Computed values

Ag$_2$SeSnTe$_2$ (#36) / r2SCAN+rVV10 / electron DOS mass 0.06 m₀ / DOS effective mass m$_d$* for holes 2.05 m₀ / smallest vertical gap to the next band up among states near the conduction band edge 0.71 eV / effective electron mass m$_n$* in the direction of lowest mass 0.05 m₀ / effective electron mass m$_n$* in the direction of largest mass 0.11 m₀ / abs(E$_c$↑ − E$_c$↓) 0.00 eV
Ag$_2$BeSiTe$_4$ (#82), neutral V$_\text{Si}$ center / DFT (r2SCAN) / net moment change per monovacancy (ΔM$_{vac}$) 0.00 μ_B
AgCu$_4$Nd (#216) / r2SCAN+rVV10 / theoretical density 9.21 g/cm^3 / energy above the convex hull of competing phases -19 meV per atom / density of states at the Fermi energy 0.42 per eV per atom
CaFe$_2$P$_2$ (#139) / DFT (r2SCAN) / net magnetization 0.0 Bohr magnetons per atom
K$_4$O$_4$Zr (#2) / DD-r2SCANH with spin-orbit coupling / smallest vertical gap relative to the band gap E$_g$, both from DD-r2SCANH 0.07 eV
Ba5Zn6 (Cmmm) / r2SCAN+rVV10 / bulk elastic modulus 24 GPa
GdO$_4$V (#88) / hybrid DFT (HSE06) / calculated smallest direct band-gap energy E$_g$,dir 4.48 eV
monoclinic O$_3$V$_2$ / r2SCAN+U / maximum on-site magnetic moment 1.46 μ_B / saturation magnetic polarisation J$_s$ 0.00 T / ferromagnetic stabilization energy relative to the lowest competing magnetic order -28 meV per magnetic atom; vs experimental value: ordered moment 1.2 μB (monoclinic, for V, antiferromagnetic phase)
TlSe-type InS$_2$Tl (#140), neutral V$_\text{In}$ center, In-rich regime / DFT (r2SCAN) / defect formation energy 3.9 eV
Fe2Zn (Cmcm) / DFT (r2SCAN) / theoretical density 7.96 g/cm^3 / energy above the convex hull of competing phases 51 meV per atom / E$_{coh}$ per atom 3.56 eV per atom / density of states at the Fermi energy 0.51 per eV per atom
cerium palladium arsenide CePd3As2 (C2/m) / DFT (r2SCAN) (remark: the magnetic order is undecided) / maximum on-site magnetic moment 0.95 μ_B / saturation magnetic polarisation J$_s$ 0.00 T / absolute value of the spin polarization at E$_F$ 0.00 %
GaGeMn (#129) / DFT (r2SCAN) / bulk elastic modulus 76 GPa
Pt2NiSn (I4/mmm) / DFT (r2SCAN) (remark: the magnetic order is undecided) / net magnetization 0.0 Bohr magnetons per atom
CdO$_3$V (#62), neutral v$_\text{O}$ center / DFT (r2SCAN) / net moment change per monovacancy (ΔM$_{vac}$) 0.00 μ_B
La$_3$N$_6$V$_2$ (#139) / DFT (r2SCAN) / average volume per atom 14 Å³/atom; vs experimental value: volume 14.01 Å³/atom (diffraction)
BaCu$_2$Ga (#166) / DFT (r2SCAN) / net magnetization 0.0 Bohr magnetons per atom
Pd$_5$SiZr (112) surface (#123) / DFT (r2SCAN) / E$_{vac}$ − E$_F$ 4.9 eV
Ge$_3$NdV (#194) / DFT (PBEsol) / bulk elastic modulus 112 GPa
AsGeSe (#52) / HSE06+D3 / net magnetization 0.0 Bohr magnetons per atom
S$_2$Se$_2$TaTl$_3$ (#42) / r2SCAN+rVV10 / electron DOS mass 4.29 m₀ / DOS effective mass m$_d$* for holes 0.78 m₀ / smallest vertical gap to the next band up among states near the conduction band edge 0.03 eV / effective electron mass m$_n$* in the direction of lowest mass 0.49 m₀ / effective electron mass m$_n$* in the direction of largest mass 3.05 m₀ / abs(E$_c$↑ − E$_c$↓) 0.00 eV
beta-AgVO3 (Cm) / an optimally tuned hybrid with spin-orbit coupling / calculated band gap 3.8 eV
beta-Y2Si2O7 (C2/m), interstitial C / the study of a defect (r2SCAN, against HSE06's band edges) / ΔH$_f$ of the defect at E$_F$ = E$_{VBM}$ + E$_g$/2 in its most favorable growth limit 4.63 eV / midgap interstitial formation energy E$_{form}$ relative to the elemental phase 4.63 eV
In2CuAsTe2 (I-4m2), (001) face / HSE06, as a correction to r2SCAN+rVV10 / ionization energy (HSE06) 5.06 eV / E$_{vac}$ − E$_{CBM}$ (HSE06, most stable face) 4.43 eV
GaIr$_2$Y$_2$ (11$\bar{1}$) surface (#15) / DFT (r2SCAN) / specific surface energy 1.3 J m⁻²
Bi$_4$GeSe$_7$ (#164), Zn$_\text{i}$ center / a hydrogen-like model (on r2SCAN+rVV10's band mass) (remark: a hydrogen-like estimate) / defect donor level below the conduction band edge 0.00 eV / trap depth of the deepest defect level, relative to the nearest band edge 0.00 eV
MnPb$_{15}$S$_{48}$ (#1) / r2SCAN+rVV10 / ΔE$_f$ -0.3 eV per atom
Co$_5$Ga$_2$Sm$_2$ (11$\bar{2}$0) surface (#166) / DFT (r2SCAN) / E$_{vac}$ − E$_F$ 3.7 eV
AlCdSSb (#29) / DFT (r2SCAN) / net magnetization 0.0 Bohr magnetons per atom
Cs$_2$Mo$_3$O$_{10}$ (111) surface (#15) / DFT (r2SCAN) (remark: perhaps lowered by a distortion) / specific surface energy 0.3 J m⁻²
La$_3$OPb (#221) / r2SCAN+rVV10 / ΔE$_f$ -1.7 eV per atom
Mo$_2$OsTa$_3$ (#65) / DFT (r2SCAN) / net magnetization 0.0 Bohr magnetons per atom
Mg$_7$Ni$_{16}$O$_{32}$Sr (#121) / r2SCAN+U / elastic shear modulus 52 GPa / Young's modulus E 141 GPa